Calculated properties

[r2SCAN meta-GGA] Ti3Cu4Si4 (Immm) (remark: metallic, and in good metals electrons carry most of the heat): Pugh's ductility index (B/G) = 1.80, longitudinal speed of sound = 6.88 km s⁻¹, v_t = 3.89 km s⁻¹, average sound velocity = 4.32 km s⁻¹, Debye temperature (Θ_D) = 540 K, theoretical minimum κ_L = 1.4 W m⁻¹ K⁻¹
[r2SCAN+U] Cs2TlMoF6 (Fm-3m): Pugh's ductility index (B/G) = 2.90, longitudinal speed of sound = 3.23 km s⁻¹, v_t = 1.57 km s⁻¹, average sound velocity = 1.77 km s⁻¹, Debye temperature (Θ_D) = 191 K, theoretical minimum κ_L = 0.47 W m⁻¹ K⁻¹
[r2SCAN meta-GGA] Ba3Rh4Zn2 (C2/m) (remark: metallic, and in good metals electrons carry most of the heat): Pugh's ductility index (B/G) = 2.96, longitudinal speed of sound = 3.39 km s⁻¹, v_t = 1.64 km s⁻¹, average sound velocity = 1.84 km s⁻¹, Debye temperature (Θ_D) = 190 K, theoretical minimum κ_L = 0.45 W m⁻¹ K⁻¹
[r2SCAN meta-GGA] GaTi3VSe8 (R3m): Pugh's ductility index (B/G) = 1.65, longitudinal speed of sound = 4.47 km s⁻¹, v_t = 2.59 km s⁻¹, average sound velocity = 2.87 km s⁻¹, Debye temperature (Θ_D) = 305 K, theoretical minimum κ_L = 0.69 W m⁻¹ K⁻¹
[r2SCAN meta-GGA] Pd7GeSb2 (I4/mmm) (remark: metallic, and in good metals electrons carry most of the heat): Pugh's ductility index (B/G) = 3.04, longitudinal speed of sound = 4.56 km s⁻¹, v_t = 2.18 km s⁻¹, average sound velocity = 2.45 km s⁻¹, Debye temperature (Θ_D) = 282 K, theoretical minimum κ_L = 0.74 W m⁻¹ K⁻¹
[r2SCAN+U] NiSn(PO4)2 (P21/m): Pugh's ductility index (B/G) = 1.15, longitudinal speed of sound = 5.42 km s⁻¹, v_t = 3.44 km s⁻¹, average sound velocity = 3.78 km s⁻¹, Debye temperature (Θ_D) = 498 K, theoretical minimum κ_L = 1.3 W m⁻¹ K⁻¹
[r2SCAN meta-GGA] Sc4NiAg3 (P4/mmm) (remark: metallic, and in good metals electrons carry most of the heat): Pugh's ductility index (B/G) = 2.81, longitudinal speed of sound = 4.74 km s⁻¹, v_t = 2.33 km s⁻¹, average sound velocity = 2.61 km s⁻¹, Debye temperature (Θ_D) = 293 K, theoretical minimum κ_L = 0.74 W m⁻¹ K⁻¹
[r2SCAN meta-GGA] orthorhombic ZnSnN2 (Pna2_1): Pugh's ductility index (B/G) = 2.15, longitudinal speed of sound = 6.12 km s⁻¹, v_t = 3.28 km s⁻¹, average sound velocity = 3.66 km s⁻¹, Debye temperature (Θ_D) = 458 K, theoretical minimum κ_L = 1.2 W m⁻¹ K⁻¹
[r2SCAN meta-GGA] Ti2NbPt (Ama2) (remark: metallic, and in good metals electrons carry most of the heat): Pugh's ductility index (B/G) = 2.04, longitudinal speed of sound = 5.56 km s⁻¹, v_t = 3.03 km s⁻¹, average sound velocity = 3.37 km s⁻¹, Debye temperature (Θ_D) = 396 K, theoretical minimum κ_L = 1.0 W m⁻¹ K⁻¹
[r2SCAN+U] CsMnGa2(PO4)3·2H2O (C2/c): Pugh's ductility index (B/G) = 2.27, longitudinal speed of sound = 5.83 km s⁻¹, v_t = 3.07 km s⁻¹, average sound velocity = 3.44 km s⁻¹, Debye temperature (Θ_D) = 449 K, theoretical minimum κ_L = 1.3 W m⁻¹ K⁻¹
[r2SCAN meta-GGA] HfPd9Al2 (P4/mmm) (remark: metallic, and in good metals electrons carry most of the heat): Pugh's ductility index (B/G) = 2.82, longitudinal speed of sound = 4.96 km s⁻¹, v_t = 2.43 km s⁻¹, average sound velocity = 2.73 km s⁻¹, Debye temperature (Θ_D) = 330 K, theoretical minimum κ_L = 0.90 W m⁻¹ K⁻¹
[r2SCAN meta-GGA] SrGa2Al6 (P4/mmm) (remark: metallic, and in good metals electrons carry most of the heat): Pugh's ductility index (B/G) = 2.14, longitudinal speed of sound = 5.46 km s⁻¹, v_t = 2.93 km s⁻¹, average sound velocity = 3.27 km s⁻¹, Debye temperature (Θ_D) = 366 K, theoretical minimum κ_L = 0.89 W m⁻¹ K⁻¹
[r2SCAN meta-GGA] Ca2PdSn6 (Amm2) (remark: metallic, and in good metals electrons carry most of the heat): Pugh's ductility index (B/G) = 1.95, longitudinal speed of sound = 3.64 km s⁻¹, v_t = 2.01 km s⁻¹, average sound velocity = 2.24 km s⁻¹, Debye temperature (Θ_D) = 222 K, theoretical minimum κ_L = 0.47 W m⁻¹ K⁻¹
[r2SCAN meta-GGA] Sr2PtZn3 (Fmmm) (remark: metallic, and in good metals electrons carry most of the heat): Pugh's ductility index (B/G) = 2.70, longitudinal speed of sound = 3.33 km s⁻¹, v_t = 1.66 km s⁻¹, average sound velocity = 1.86 km s⁻¹, Debye temperature (Θ_D) = 191 K, theoretical minimum κ_L = 0.44 W m⁻¹ K⁻¹
[r2SCAN meta-GGA] Ti10CrBi4Sb (I422) (remark: metallic, and in good metals electrons carry most of the heat): Pugh's ductility index (B/G) = 1.85, longitudinal speed of sound = 4.69 km s⁻¹, v_t = 2.63 km s⁻¹, average sound velocity = 2.92 km s⁻¹, Debye temperature (Θ_D) = 326 K, theoretical minimum κ_L = 0.77 W m⁻¹ K⁻¹
[r2SCAN+rVV10] r-BN (R3m): Pugh's ductility index (B/G) = 1.43, longitudinal speed of sound = 11.0 km s⁻¹, v_t = 6.61 km s⁻¹, average sound velocity = 7.31 km s⁻¹, Debye temperature (Θ_D) = 1053 K, theoretical minimum κ_L = 3.2 W m⁻¹ K⁻¹; vs experimental value: BN (F-43m): Debye temperature 1860 K (calorimetric, T→0 limit from published cryogenic heat capacities); BN (zinc blende, F-43m): transverse speed of sound 11200 m/s, or 11.2 km/s (orientational average, inelastic X-ray scattering); BN (zincblende, F-43m): longitudinal speed of sound 16420 m/s, or 16.42 km/s (orientational average, from measured elastic moduli)
[r2SCAN meta-GGA] InB4O7 (Pmn21): Pugh's ductility index (B/G) = 1.22, longitudinal speed of sound = 8.24 km s⁻¹, v_t = 5.16 km s⁻¹, average sound velocity = 5.68 km s⁻¹, Debye temperature (Θ_D) = 832 K, theoretical minimum κ_L = 2.5 W m⁻¹ K⁻¹
[r2SCAN meta-GGA] CrFeP2 (Pmc2_1) (remark: metallic, and in good metals electrons carry most of the heat): Pugh's ductility index (B/G) = 1.14, longitudinal speed of sound = 7.40 km s⁻¹, v_t = 4.71 km s⁻¹, average sound velocity = 5.18 km s⁻¹, Debye temperature (Θ_D) = 673 K, theoretical minimum κ_L = 1.8 W m⁻¹ K⁻¹
[r2SCAN+rVV10] TaOF3 (Cmcm): Pugh's ductility index (B/G) = 1.40, longitudinal speed of sound = 4.78 km s⁻¹, v_t = 2.89 km s⁻¹, average sound velocity = 3.19 km s⁻¹, Debye temperature (Θ_D) = 407 K, theoretical minimum κ_L = 1.1 W m⁻¹ K⁻¹
[r2SCAN meta-GGA] Fe3GaAl2 (Pmmm) (remark: metallic, and in good metals electrons carry most of the heat): Pugh's ductility index (B/G) = 1.65, longitudinal speed of sound = 6.23 km s⁻¹, v_t = 3.61 km s⁻¹, average sound velocity = 4.00 km s⁻¹, Debye temperature (Θ_D) = 512 K, theoretical minimum κ_L = 1.4 W m⁻¹ K⁻¹
[r2SCAN meta-GGA] CaAu3Ga4 (P4/mmm) (remark: metallic, and in good metals electrons carry most of the heat): Pugh's ductility index (B/G) = 4.29, longitudinal speed of sound = 3.40 km s⁻¹, v_t = 1.43 km s⁻¹, average sound velocity = 1.62 km s⁻¹, Debye temperature (Θ_D) = 178 K, theoretical minimum κ_L = 0.47 W m⁻¹ K⁻¹
[r2SCAN+rVV10] La3P2Se (P-3m1) (remark: metallic, and in good metals electrons carry most of the heat): Pugh's ductility index (B/G) = 1.71, longitudinal speed of sound = 4.97 km s⁻¹, v_t = 2.85 km s⁻¹, average sound velocity = 3.17 km s⁻¹, Debye temperature (Θ_D) = 311 K, theoretical minimum κ_L = 0.65 W m⁻¹ K⁻¹
[r2SCAN+rVV10] C4H6N2O6 (P-1): Pugh's ductility index (B/G) = 2.33, longitudinal speed of sound = 4.14 km s⁻¹, v_t = 2.16 km s⁻¹, average sound velocity = 2.42 km s⁻¹, Debye temperature (Θ_D) = 351 K, theoretical minimum κ_L = 1.1 W m⁻¹ K⁻¹
[r2SCAN meta-GGA] Y5AlS4 (I4/m) (remark: metallic, and in good metals electrons carry most of the heat): Pugh's ductility index (B/G) = 1.55, longitudinal speed of sound = 5.85 km s⁻¹, v_t = 3.44 km s⁻¹, average sound velocity = 3.82 km s⁻¹, Debye temperature (Θ_D) = 403 K, theoretical minimum κ_L = 0.89 W m⁻¹ K⁻¹
[r2SCAN+rVV10] Al2BiSb (I-42d): Pugh's ductility index (B/G) = 1.78, longitudinal speed of sound = 4.16 km s⁻¹, v_t = 2.36 km s⁻¹, average sound velocity = 2.62 km s⁻¹, Debye temperature (Θ_D) = 250 K, theoretical minimum κ_L = 0.51 W m⁻¹ K⁻¹
[r2SCAN+rVV10] Ba6RhN (C2/m) (remark: metallic, and in good metals electrons carry most of the heat): Pugh's ductility index (B/G) = 1.84, longitudinal speed of sound = 2.34 km s⁻¹, v_t = 1.32 km s⁻¹, average sound velocity = 1.46 km s⁻¹, Debye temperature (Θ_D) = 124 K, theoretical minimum κ_L = 0.22 W m⁻¹ K⁻¹
[r2SCAN meta-GGA] NiRhCu2 (P4mm) (remark: metallic, and in good metals electrons carry most of the heat): Pugh's ductility index (B/G) = 2.62, longitudinal speed of sound = 5.40 km s⁻¹, v_t = 2.72 km s⁻¹, average sound velocity = 3.05 km s⁻¹, Debye temperature (Θ_D) = 397 K, theoretical minimum κ_L = 1.2 W m⁻¹ K⁻¹
[r2SCAN+rVV10] LaAgP2Se6 (P-31c): Pugh's ductility index (B/G) = 2.56, longitudinal speed of sound = 2.70 km s⁻¹, v_t = 1.37 km s⁻¹, average sound velocity = 1.54 km s⁻¹, Debye temperature (Θ_D) = 152 K, theoretical minimum κ_L = 0.34 W m⁻¹ K⁻¹
[r2SCAN meta-GGA] RhAs2O6 (C2/m): Pugh's ductility index (B/G) = 2.05, longitudinal speed of sound = 6.83 km s⁻¹, v_t = 3.72 km s⁻¹, average sound velocity = 4.14 km s⁻¹, Debye temperature (Θ_D) = 567 K, theoretical minimum κ_L = 1.7 W m⁻¹ K⁻¹
[r2SCAN meta-GGA] Zr2TaMo3 (R-3m) (remark: metallic, and in good metals electrons carry most of the heat): Pugh's ductility index (B/G) = 2.91, longitudinal speed of sound = 5.32 km s⁻¹, v_t = 2.58 km s⁻¹, average sound velocity = 2.90 km s⁻¹, Debye temperature (Θ_D) = 326 K, theoretical minimum κ_L = 0.83 W m⁻¹ K⁻¹
[r2SCAN meta-GGA] CaCu3Ga2 (P6/mmm) (remark: metallic, and in good metals electrons carry most of the heat): Pugh's ductility index (B/G) = 2.06, longitudinal speed of sound = 4.88 km s⁻¹, v_t = 2.65 km s⁻¹, average sound velocity = 2.96 km s⁻¹, Debye temperature (Θ_D) = 350 K, theoretical minimum κ_L = 0.90 W m⁻¹ K⁻¹
[r2SCAN meta-GGA] Ag2ZnIn2S5 (Cm): Pugh's ductility index (B/G) = 3.40, longitudinal speed of sound = 4.26 km s⁻¹, v_t = 1.96 km s⁻¹, average sound velocity = 2.21 km s⁻¹, Debye temperature (Θ_D) = 230 K, theoretical minimum κ_L = 0.56 W m⁻¹ K⁻¹